At the PBE level, Nb replacing Ta (Nb_Ta) (site 1 of 2) in C2SiTa (space group P3m1) (1-in-8 replacement) shows a density of states within about 0.4 eV of the Fermi level of 0.258 states/eV per atom.
At the PET-MAD-S 1.6 (machine-learned potential) level, Ba3N8Si4Sr (space group Cm) shows a shear modulus (Hill average) of 34.40 GPa, a Young's modulus (Hill average) of 92.58 GPa, a highest zone-centre vibration of the computed cell of 1082 cm⁻¹, an energy of mixing from BaSiN2 and SrSiN2 in the Cmce structure of 8.482 meV/atom, a Poisson's ratio (Hill average) of 0.346 and a longitudinal speed of sound in a polycrystal of 5.380 km/s.
According to PET-MAD-S 1.6 (machine-learned potential), the (0001) surface plane of omega-zirconium (thickness t = 8.3 Å) has a surface energy of 2.25 J/m2. When Zr (α (hcp), P63/mmc) is measured, the mean surface energy is 1.9 J/m².
At the PBEsol level, the neutral C vacancy (V_C) (site 2 of 3) in C3GeSi3Sn (space group P3m1) (32 atoms per supercell) shows a density of states within about 0.4 eV of the Fermi level of 0.167 states/eV per atom.
At the r2SCAN level, the (100) surface plane of TaMo intermetallic (space group Cmmm) (thickness t = 8.1 Å) shows a work function of 3.80 eV.
At the rev-vdW-DF2 level, Sn2PtS5Se (space group P3m1) shows a calculated widest gap near the Fermi level of 0.512 eV and a calculated gap between filled and empty levels of 0.512 eV.
At the PBE level, the (110) surface of BNbO4 (space group I41/amd) (6.5 Å film) (remark: doubtful: it includes the strain energy of another functional's geometry) shows a surface energy of 1.14 J/m2.
At the PBEsol level, cubic cesium cadmium chloride shows a lattice constant a of 5.209 Å, a density of 4.133 g/cm³, a mean distance to the nearest neighbour of 2.820 Å and a mean distance from Cs to its 12 nearest neighbours of 3.683 Å. Experiment gives it a = 5.2 Å (diffraction). Experiment gives CsCdCl3 (P63/mmc) a density of 3.96 g/cm³ (single crystal, measured density).
At the r2SCAN level, GaAl2N3 (gallium aluminum nitride) (space group Cmc2_1) shows a lattice constant a of 3.132 Å, a lattice constant b of 16.26 Å and a lattice constant c of 5.055 Å.
According to PBEsol, BrCu2Se (space group R3m) has a volume of 20.9 Å³/atom.
According to LDA, the (11-20) surface plane of AsGaInSb (space group R3m) (thickness t = 8.5 Å) has a surface energy of 0.48 J/m2.
At the PBE level, the (001) surface plane of rock-salt cadmium selenide (thickness t = 14.3 Å) shows a surface energy of 0.22 J/m2.
According to mBJ, AlAs4BGa2 (space group Pm) has a mean electron effective mass of 0.24 m_e.
At the SevenNet-0 (machine-learned potential) level, C substituting for N in willemite-II Si3N4 (space group I-43d) (1 in 16) shows a substitution energy of 3.32 eV.
At the GFN1-xTB (tight binding) level, a neutral Nb-on-S antisite defect (Nb_S) in a sheet of niobium disulfide (36 atoms per supercell) shows a density of states within about 0.4 eV of the Fermi level of 0.985 states/eV per atom.
According to PBE, a neutral Nb vacancy in NbCo2 (space group Fd-3m) (24-atom cell) has a density of states within about 0.4 eV of the Fermi level of 1.425 states/eV per atom, a net spin moment of the cell of 0.081 μB and a largest spin moment on one atom of 0.011 μB.
At the LDA level, a 2D sheet of SSeW (space group P-3m1) (N = 3 layers) shows a cleavage energy of 0.20 J/m2.
At the MS2 level, a 2D sheet of S4Se4Sn2TiZr (remark: doubtful: it includes the strain energy of another functional's geometry) shows an energy of mixing from TiSnS2Se2 and ZrSnS2Se2 as such sheets of 2.944 meV/atom.
At the PBE level, a 2D sheet of Hf4S5Se3 shows an ionization energy of 5.83 eV.
According to r2SCAN, GePd4Si3 (space group Pm) (remark: doubtful: the average over energy may be far from the value at the Fermi level itself, and can even change the other way) has a density of states within about 0.4 eV of the Fermi level of 0.260 states/eV per atom.
At the PBE level, the (100) surface plane of TaNbSb2 (tantalum niobium antimonide) (space group Imm2) (thickness t = 5.5 Å) shows a calculated band gap of 0.00 eV.
At the PBE level, a (110) film of InSb (about 9 Å thick) shows a lattice constant a of 4.692 Å, a lattice constant b of 6.636 Å, a mean distance to the nearest neighbour of 2.852 Å and a height between the outermost atoms of 7.615 Å.
According to rSCAN, O4SiSn (space group C2) has a formation energy of -2.25 eV/atom.
At the PBEsol level, Sc replacing Nb (Sc_Nb) in C2NbSi (space group P6_3mc) (1-in-8 replacement) shows a density of states within about 0.4 eV of the Fermi level of 0.358 states/eV per atom.
At the PBEsol level, the (100) surface of PtPdGeSi (space group Pmn21) (3.6 Å film) shows a mean distance to the nearest neighbour of 2.418 Å, a distance between the film's outermost nuclei of 2.880 Å and a shortest distance between two atoms of 2.379 Å.
At the PBE0@PBE level, the (110) surface of zinc-blende GaN (space group F-43m) (8.0 Å film) shows a calculated smallest direct gap of 3.317 eV. Experiment gives bulk GaN (F-43m) a band gap of 3.28 eV.
According to r2SCAN+rVV10, a 2D sheet of GaIn3SSe3 (space group Pm) (N = 2 layers) (remark: doubtful) has an ionization energy of 6.05 eV.
According to PBEsol, substitutional Mn (Mn_Al) in hcp aluminum (space group P6_3/mmc) (1-in-48 replacement) has a density of states within about 0.4 eV of the Fermi level of 0.422 states/eV per atom, a spin polarisation near the Fermi level of -3.94 %, a net spin moment of the cell of 2.399 μB and a largest spin moment on one atom of 2.438 μB.
According to PBEsol, N substituting for C in Zr4Al2CS (space group P-3m1) (1 in 4) has a density of states within about 0.4 eV of the Fermi level of 0.451 states/eV per atom.
At the PBE level, the (010) surface plane of Sc4AlInN6 (scandium aluminum indium nitride) (space group Pmmn) (thickness t = 9.4 Å) shows a surface energy of 2.36 J/m2.
According to LDA, the (110) surface plane of GeNiPtSi (space group Pmc2_1) (thickness t = 9.1 Å) has a density of states within about 0.2 eV of the Fermi level of 0.372 states/eV per atom.
At the PBEsol level, the (11-20) surface plane of HgZnTe2 (mercury zinc telluride) (space group R3m) (thickness t = 4.4 Å) shows a surface energy of 0.19 J/m2.